First-principles data

Formula	Space group	System	Method	Remark	Result	experiment
monoclinic W$_3$V$_2$O$_{14}$	P2$_1$/m, #11	-	r²SCAN+U	-	calculated min. direct gap 1.66 eV	-
monoclinic TiLiOF$_3$	Pc, #7	-	r²SCANh	-	ε(0) 17	-
BaRh2Sb2	I4/mmm	-	r2SCAN	-	energy above the convex hull of competing phases 48 meV/atom; D(E$_F$) 0.75 per eV per atom	-
tetragonal ZnLa$_2$BaS$_5$	I4/mcm, #140	-	AMSET without the carriers' screening of phonons (r²SCAN's bands fitted to HSE06's, with spin-orbit coupling)	-	POP share of the total electron scattering rate at 900 K (pure crystal) 99 %; best-to-worst-axis S²σ ratio at 900 K from AMSET, at the electron concentration that maximizes the best-axis S²σ 28.2; n-type PF_max at 900 K (AMSET, best axis) 3.9 μW/(cm K²); σ (AMSET, n$_e$ = 10¹⁹ cm⁻³, T = 900 K) 8 S/cm; AMSET carrier mobility at an n-type doping level of 10¹⁹ cm⁻³ and T = 900 K 5 cm2/V·s	-
hexagonal Al$_9$Zr$_{10}$C$_{16}$	P6$_3$/mmc, #194	-	Meep, on r²SCAN	-	wire-grid PER at 248 nm 49.9 dB	-
monoclinic NbCsO$_2$F$_2$	Pc, #7	-	r²SCAN, for one domain at 0 K	-	magnitude of the longitudinal piezoelectric coefficient d$_{33}$ along c 103.3 pC/N	-
monoclinic Sn$_5$CdRh$_4$NbSc$_4$Li$_5$	Cm, #8	-	r²SCANh	-	mean atomic volume 17 Å^3/atom	-
In2Al3Sb5	C2221	-	r²SCAN+rVV10	-	mean atomic volume 31 Å^3/atom	-
HgTaS2	P63/mmc	-	r2SCAN	-	rms electron velocity at the Fermi level 3.77 10⁵ m/s; plasma frequency along the a axis 3.78 eV; ħω_p,b 3.78 eV; ω$_p$,c 0.85 eV	-
rhombohedral Hf$_4$CN$_3$	R$\bar{3}$m, #166	-	r²SCAN, from the optical spectrum	-	Drude plasma frequency 4.43 eV	-
orthorhombic SnMnN$_2$	Pna2$_1$, #33	-	HSE06	-	heat of formation -0.1 eV atom⁻¹	-
cubic HgK$_2$Te	Fm$\bar{3}$m, #225	-	r²SCAN+rVV10	-	mean atomic volume 34 Å^3/atom	-
tetragonal PdBe$_3$Te$_4$	P$\bar{4}$m2, #115	-	r²SCAN+rVV10	-	bulk modulus 65 GPa	-
rhombohedral IrYH$_6$	R$\bar{3}$m, #166	-	r2SCAN	-	mean atomic volume 9 Å^3/atom	-
tetragonal WTi$_2$Zr$_2$Ba$_5$N$_{10}$	P4, #75	-	r²SCAN+rVV10	-	mean atomic volume 17 Å^3/atom	-
cubic FeN	F$\bar{4}$3m, #216	-	Meep, on r²SCAN with the gap of HSE06	-	wire-grid PER at 193 nm 14.5 dB; wire grid polarizer transmission (193 nm) 27 %	-
rhombohedral VCaO$_2$	R$\bar{3}$m, #166	temperature: 300	r2SCAN	without scattering by spins	lattice thermal conductivity along the most conductive direction at room temperature (BTE, r2SCAN) 31.76 W m-1 K-1; direction-averaged phonon thermal conductivity of the isotopically pure crystal at room temperature from the Boltzmann transport equation with r2SCAN 31.16 W m-1 K-1; κ$_L$ along a at room temperature (BTE, r2SCAN) 31.76 W m-1 K-1; r2SCAN lattice thermal conductivity κ$_L$ in the b direction at room temperature from the phonon Boltzmann equation 31.76 W m-1 K-1; κ$_{ph}$ ∥ c (300 K, BTE, r2SCAN) 27.93 W m-1 K-1	-
hexagonal AlYSi	P$\bar{6}$m2, #187	-	r2SCAN	-	rigidity modulus 64 GPa; Young modulus 154 GPa	-
tetragonal AlGaMn$_2$Si$_2$	P4mm, #99	-	r2SCAN	-	rigidity modulus 147 GPa; Young modulus 348 GPa	-
Li2Zr5N7	C2/m	-	r2SCAN	-	total magnetic moment per atom 0.0 Bohr magnetons per atom	-
tetragonal WPdAg$_2$S$_4$	P$\bar{4}$2m, #111	-	HSE06	-	heat of formation -0.4 eV atom⁻¹	-
monoclinic Ni$_2$AsO$_4$F	Cc, #9	temperature: 300	Boltzmann equation in r²SCAN+U	without scattering by spins	Tr(κ$_{ph}$)/3 at room temperature from the phonon Boltzmann equation at the r2SCAN+U level 4.55 W m-1 K-1; lattice thermal conductivity along the least conductive direction at room temperature (BTE, r2SCAN+U) 4.05 W m-1 K-1; lattice thermal conductivity anisotropy κ$_{max}$/κ$_{min}$ at room temperature (r2SCAN+U, BTE) 1.19	-
Cu5V2O10	P21/c	-	r²SCAN+U	-	total magnetic moment per atom 0.0 Bohr magnetons per atom	-
trigonal Be$_2$ZnTe$_3$	P3m1, #156	temperature: 300	Boltzmann equation in PET-MAD, on a structure that the potential relaxed and DFT didn't	-	κ$_C$/(κ$_P$ + κ$_C$) at room temperature (phonon BTE, ML potential) 0.31 %; fractional four-phonon scattering rate Γ$_4$/Γ$_{tot}$ of heat-carrying phonons at room temperature from the Boltzmann transport equation (BTE) using an ML interatomic potential 11.0 %; phonon mean-free-path at a normalised accumulated thermal conductivity of 0.5 at room temperature (Peierls–Boltzmann equation, ML interatomic potential) 189.5 nm; κ$_L$ along a at room temperature (MLIP, BTE) 26.78 W m-1 K-1; lattice thermal conductivity along the b axis at room temperature from the Boltzmann transport equation with a machine-learning potential 26.78 W m-1 K-1; lattice thermal conductivity along the c axis at room temperature (BTE, MLIP) 19.58 W m-1 K-1	-
monoclinic Ga$_4$Cu$_2$Te$_7$	C2, #5	-	r²SCAN+rVV10	-	calculated density 5.82 g/cc; energy above the convex hull of competing phases -2 meV/atom; cohesive energy of the solid 3.27 eV atom⁻¹	Ga4Cu2Te7 (sphalerite, F-43m): density 5.84 g/cm³ (directly measured, not X-ray)
monoclinic BeLaSbO$_5$	C2/c, #15	-	DD-r²SCANH with spin-orbit coupling	-	calculated band gap 6.3 eV	-
monoclinic Ga$_4$In$_8$Bi$_4$O$_{21}$	Cm, #8	wavelength: 633, thickness: 10	r²SCAN, for the best-conducting or the mean polarisation	-	ħω_p of the lowest plasmon (most conductive polarisation or polarisation average) 1.91 eV; photon energy for an interband contribution of 1 to the imaginary permittivity (light polarized along the best-conducting direction or polarization-averaged) 2.16 eV	-
LiCuIn2Te4	I-4	-	r2SCAN	-	rigidity modulus 16 GPa; Young modulus 42 GPa	-
CuBS2	Pmc21	-	DD-r²SCANH with spin-orbit coupling	-	calculated band gap 2.4 eV	CuBS2 (I-42d): optical gap 3.61 eV (at an unstated temperature, by diffuse reflectance, on a powder)
trigonal NiAs$_2$O$_6$	P$\bar{3}$1m, #162	-	r²SCAN+U	-	calculated density 5.76 g/cc; energy above the convex hull of competing phases -52 meV/atom	-
tetragonal InCs$_2$Se$_2$I	I$\bar{4}$m2, #119	-	r²SCAN+rVV10	-	total magnetic moment per atom 0.0 Bohr magnetons per atom	-
Li3PbSb3Te7	R3	temperature: 600, bands: hse06, carriers: electrons, doping: 19	r²SCAN's bands fitted to HSE06's (with spin-orbit coupling)	-	input bandgap (HSE06+SOC) 0.60 eV	-